DFT results

tetragonal Hf2SiGeO8 [I-4m2] by DFT-PBEsol -> mean atomic volume 11.1 Å3/atom
tetragonal In4Bi3Sb [I4mm] by HISS (remark: doubtful: it relaxed to a cell whose proportions differ from the given one's by over 8%) -> mean atomic volume 30.5 Å3/atom
orthorhombic Ca4BiTe2Br [Cmme] by hybrid DFT (HSE06) -> mean atomic volume 32.5 Å3/atom
monoclinic Sn4Ge2S3Te3 [P2/m], at 3 gigapascals by vdW-DF3-opt2 -> mean atomic volume 25.5 Å3/atom
orthorhombic Y8P4TeSe3 [Imm2], at 2 gigapascals by PET-OMat-S (machine-learned potential) -> mean atomic volume 23.7 Å3/atom
tetragonal WNi2Zn3 [P4/mmm] by DFT (r2SCAN) -> mean atomic volume 12.6 Å3/atom
cubic Ba2InBiO6 [Fm-3m] by DFT-PBEsol -> mean atomic volume 15.1 Å3/atom
Zr2WTi2C5 [R-3m], at 16 GPa by HSE12s -> mean atomic volume 10.5 Å3/atom
rhombohedral ZnAl4P4S [R3m] by DFT (r2SCAN) -> mean atomic volume 20.4 Å3/atom
monoclinic In4BAs3Sb2 [Cm], +1% biaxial strain parallel to (001) by PET-MAD-S 1.6 (machine-learned potential) -> mean atomic volume 27.5 Å3/atom
alpha-CsReO4 [I41/amd], at 4 gigapascals by DFT-PBEsol -> mean atomic volume 18.3 Å3/atom
tetragonal Tl8Al [I4/mmm] by PET-OMat-S (machine-learned potential) -> mean atomic volume 30.0 Å3/atom
Al3GaSe6 [Cm], +1.5% biaxial strain in the (001) plane by DFT-PBEsol -> mean atomic volume 27.9 Å3/atom
tetragonal Y2FeAl4Ge2 [I4/mmm] by optPBE-vdW -> mean atomic volume 18.8 Å3/atom
hexagonal SiGe [P-6m2], -0.75% biaxial strain parallel to (10-10) by DFT (r2SCAN) -> mean atomic volume 21.0 Å3/atom
SnTe2 [P63mc], -2% biaxial strain in the (0001) plane by DFT (LDA) (remark: doubtful: it relaxed to a cell whose proportions differ from the given one's by over 8%) -> mean atomic volume 28.8 Å3/atom
monoclinic TaNb3N4 [P21/m], at 3 gigapascals by DFT-PBEsol -> mean atomic volume 10.5 Å3/atom
monoclinic Ti3NbAl8 [Cm], ε_[010] = -1%, uniaxial by DFT (r2SCAN) -> mean atomic volume 15.7 Å3/atom
monoclinic C8H10N2O3 [Cc], at 2 gigapascals by DFT (LDA) (remark: doubtful: the cell isn't fully relaxed) -> mean atomic volume 7.7 Å3/atom; vs experimental value: C8H10N2O3 (Cc) at ambient pressure: volume = 10.17 Å³/atom (223 K, diffraction)
HfAg [P4/nmm] by SevenNet-l3i5 (machine-learned potential) -> mean atomic volume 19.8 Å3/atom
orthorhombic MgHgZnTe3 [Imm2] by hybrid DFT (HSE06) -> mean atomic volume 32.6 Å3/atom
orthorhombic ZnGaSnBi3 [Imm2] by DFT (r2SCAN) -> mean atomic volume 33.9 Å3/atom
orthorhombic Ru6Cd5P [Immm], at 10 gigapascals by DFT (r2SCAN) -> mean atomic volume 15.1 Å3/atom
trigonal Zr4FeAl2O [P-3m1] by GAM -> mean atomic volume 17.2 Å3/atom